DFT results

| Crystal | Symmetry | Functional | Result | lab value |
|---|---|---|---|---|
| CaMgMn₂O₄ | Pmn2₁, #31 | HSE06, on the structure from r2SCAN | high-frequency dielectric constant 3.41 | - |
| TaO(AsO4) | Cmc21 | r2SCAN meta-GGA | high-frequency dielectric constant 3.52; lowest optical phonon frequency at Γ 79 cm⁻¹; highest zone-centre vibrational frequency including the LO shift 1061 cm⁻¹; average polar-mode frequency ⟨ω⟩ 208 cm⁻¹ | - |
| GdTiMoO₆ | Pmc2₁, #26 | PBEsol+U, on the structure from r2SCAN+U | high-frequency dielectric constant 6.73 | - |
| Li₇I₈ | C2, #5 | r2SCAN meta-GGA | high-frequency dielectric constant 3.18 | - |
| CoSnTa₂O₈ | Cmmm, #65 | HSE06, on the structure from r2SCAN+U | high-frequency dielectric constant 4.47 | - |
| KLaCu₂B₂Se₆ | P3̄, #147 | HSE06 hybrid DFT | high-frequency dielectric constant 4.69; lowest optical phonon frequency at Γ -21 cm⁻¹; highest zone-centre vibrational frequency including the LO shift 763 cm⁻¹ | - |
| LaAlN₂ | Pna2₁, #33 | r2SCAN meta-GGA | high-frequency dielectric constant 6.32; lowest optical phonon frequency at Γ 13 cm⁻¹; highest zone-centre vibrational frequency including the LO shift 784 cm⁻¹; average polar-mode frequency ⟨ω⟩ 221 cm⁻¹ | - |
| MgAl₂SiAs₄ | Pc, #7 | r2SCANh | high-frequency dielectric constant 8.07; lowest optical phonon frequency at Γ 68 cm⁻¹; highest zone-centre vibrational frequency including the LO shift 422 cm⁻¹ | - |
| Na3LiBe2F8 | C2/c | DFT (PBEsol) | high-frequency dielectric constant 1.90; lowest optical phonon frequency at Γ 51 cm⁻¹; highest zone-centre vibrational frequency including the LO shift 942 cm⁻¹ | - |
| Cs₂RbHf₃Ge₃SbO₁₆ | Cmc2₁, #36 | r2SCANh | high-frequency dielectric constant 2.48; lowest optical phonon frequency at Γ 25 cm⁻¹; highest zone-centre vibrational frequency including the LO shift 885 cm⁻¹ | - |
| BaTa₂O₆ | Fm3̄m, #225 | r2SCAN meta-GGA | high-frequency dielectric constant 5.03; lowest optical phonon frequency at Γ 58 cm⁻¹; highest zone-centre vibrational frequency including the LO shift 928 cm⁻¹; average polar-mode frequency ⟨ω⟩ 62 cm⁻¹ | - |
| CaGaO(BO₃) | Ccc2, #37 | r2SCAN meta-GGA | high-frequency dielectric constant 2.71; lowest optical phonon frequency at Γ 72 cm⁻¹; highest zone-centre vibrational frequency including the LO shift 1369 cm⁻¹ | - |
| ordered W₀.₇₅Mo₀.₂₅Se₂ | P6̄m2, #187 | r2SCAN meta-GGA | high-frequency dielectric constant 12.01 | - |
| CuScTe2 | I-42d | HSE06+D3 | high-frequency dielectric constant 7.69; lowest optical phonon frequency at Γ 40 cm⁻¹; highest zone-centre vibrational frequency including the LO shift 277 cm⁻¹ | - |
| Pb₄MgSeS₄ | I4/m, #87 | r2SCAN meta-GGA | high-frequency dielectric constant 11.40 | - |
| Zn₅Si₃P₆Te₂ | I4̄3m, #217 | r2SCANh | high-frequency dielectric constant 8.94; lowest optical phonon frequency at Γ 66 cm⁻¹; highest zone-centre vibrational frequency including the LO shift 483 cm⁻¹ | - |
| NaNbO₂ | P6₃/mmc, #194 | r2SCAN meta-GGA | high-frequency dielectric constant 7.78; lowest optical phonon frequency at Γ 79 cm⁻¹; highest zone-centre vibrational frequency including the LO shift 704 cm⁻¹ | - |
| CdInGaGeN₄ | Pc, #7 | r2SCANh | high-frequency dielectric constant 5.86; highest zone-centre vibrational frequency including the LO shift 784 cm⁻¹ | - |
| W₃Si₂O₁₃ | R3̄, #148 | r2SCAN meta-GGA | high-frequency dielectric constant 4.51; lowest optical phonon frequency at Γ -156 cm⁻¹; highest zone-centre vibrational frequency including the LO shift 1280 cm⁻¹; maximum principal-axis Born charge Z* for W 11.84 e; maximum refractive index n over all polarization directions 2.23 | - |
| LaTiTaO₆ | P312, #149 | r2SCAN meta-GGA | high-frequency dielectric constant 4.54; lowest optical phonon frequency at Γ -17 cm⁻¹; highest zone-centre vibrational frequency including the LO shift 757 cm⁻¹ | - |
| PbTi₃O₇ | I4̄m2, #119 | r2SCANh | high-frequency dielectric constant 6.32; lowest optical phonon frequency at Γ -205 cm⁻¹; highest zone-centre vibrational frequency including the LO shift 788 cm⁻¹ | - |
| LiMgScWN₄ | Pc, #7 | r2SCAN meta-GGA | high-frequency dielectric constant 5.77; lowest optical phonon frequency at Γ 89 cm⁻¹; highest zone-centre vibrational frequency including the LO shift 890 cm⁻¹ | - |
| Mg₂Si₅O₁₂ | I222, #23 | r2SCAN meta-GGA | high-frequency dielectric constant 2.26; lowest optical phonon frequency at Γ 20 cm⁻¹; highest zone-centre vibrational frequency including the LO shift 1202 cm⁻¹ | - |
| Ba₂HfTa₂O₆(BO₃)₂ | R3̄, #148 | r2SCANh | high-frequency dielectric constant 3.39; lowest optical phonon frequency at Γ 47 cm⁻¹; highest zone-centre vibrational frequency including the LO shift 1342 cm⁻¹ | - |
| NaSrCdAlS4 | Pc | r2SCAN meta-GGA | high-frequency dielectric constant 4.45; lowest optical phonon frequency at Γ 50 cm⁻¹; highest zone-centre vibrational frequency including the LO shift 468 cm⁻¹; average polar-mode frequency ⟨ω⟩ 123 cm⁻¹ | - |
| Na₄Cu₂TiSnO₈ | P1̄, #2 | HSE06, on the structure from r2SCAN+U | high-frequency dielectric constant 3.78 | - |
| LiH | P63/mmc | r2SCAN meta-GGA | high-frequency dielectric constant 3.25; lowest optical phonon frequency at Γ 349 cm⁻¹; highest zone-centre vibrational frequency including the LO shift 1195 cm⁻¹; average polar-mode frequency ⟨ω⟩ 497 cm⁻¹ | LiH (Fm-3m): electronic permittivity = 3.61 |
| LiVO₃ | Pbcn, #60 | r2SCAN meta-GGA | high-frequency dielectric constant 3.61; lowest optical phonon frequency at Γ -62 cm⁻¹; highest zone-centre vibrational frequency including the LO shift 1047 cm⁻¹ | - |
| NaIn3S5 | Pbam | r2SCAN meta-GGA | high-frequency dielectric constant 6.62; frequency of the lowest-lying optical mode 31 cm⁻¹; highest zone-centre vibrational frequency including the LO shift 328 cm⁻¹; maximum refractive index n over all polarization directions 2.61; average In BEC 3.52 e | - |
| NaBi₃S₅ | P1̄, #2 | r2SCAN meta-GGA | high-frequency dielectric constant 9.88 | - |
| Sr2Hf7O16 | R-3 | r2SCAN meta-GGA | high-frequency dielectric constant 4.23; lowest optical phonon frequency at Γ 97 cm⁻¹; highest zone-centre vibrational frequency including the LO shift 788 cm⁻¹; average polar-mode frequency ⟨ω⟩ 257 cm⁻¹ | - |
| LaDyTi2O5S2 | I4mm | r2SCAN meta-GGA | high-frequency dielectric constant 6.22; lowest optical phonon frequency at Γ 61 cm⁻¹; highest zone-centre vibrational frequency including the LO shift 1025 cm⁻¹ | - |